Computed values

crystal  symmetry  system  method  result  measured
monoclinic Al2Ga3InN6  Cm  -  PBEsol  calculated smallest direct gap 1.532 eV  -
rhombohedral PbZnO3  R-3  -  HSE06  calculated smallest direct gap 1.394 eV  -
monoclinic ordered In0.5Al0.5S  C2/c  at the lattice parameters of InAlSe2  HISS  calculated smallest direct gap 1.825 eV  -
Cd4S2SeTe  I-42m  -  LDA  calculated smallest direct gap 0.534 eV  -
vacancy-ordered double perovskite Rb2PdCl6  Fm-3m  -  HSE06@PBE  calculated smallest direct gap 2.466 eV  -
HfThBr8  I-4m2  on the lattice of HfThCl8  CAM-B3LYP+SOC  calculated smallest direct gap 6.422 eV  -
triclinic Bi2ScSbS6  P1  -  DD-RSH-CAM  calculated smallest direct gap 2.560 eV  -
tetragonal RbCsTe  P4_2/mmc  -  rSCAN  calculated smallest direct gap 2.088 eV  -
monoclinic PbCO2Cl  C2/m  +2% biaxial strain in (010), no Poisson relaxation  HSE06  calculated smallest direct gap 4.434 eV  -
zinc-blende BeSe  F-43m  -  HSE06  calculated smallest direct gap 5.376 eV  smallest direct gap 5.5 eV (zincblende, direct gap at zone centre)
rhombohedral Pb4SnSe4Te  R3m  -  HSE06  calculated smallest direct gap 0.588 eV  Pb4SnSe4Te (alloy, Fm-3m): band gap 0.14 eV (300 K, handbook value)
orthorhombic AlKRbF5  Pmmm  +4.5% [010]/[100] shear strain  DD-RSH-CAM+SOC  calculated smallest direct gap 13.52 eV  -
tetragonal CuKCl2  I-42d  -  HSE12+SOC  calculated smallest direct gap 3.515 eV; hole mass (harmonic mean over directions) 2.016 m_e  -
rhombohedral BaB2HfO6  R-3  ε_[11-20] = +1%, uniaxial  rev-vdW-DF2  calculated smallest direct gap 4.757 eV  -
Sc2CdO4  R3m  -  PBEsol  calculated smallest direct gap 2.201 eV  -
tetragonal KCsH2I4  I422  -  HSE06  calculated smallest direct gap 4.653 eV  -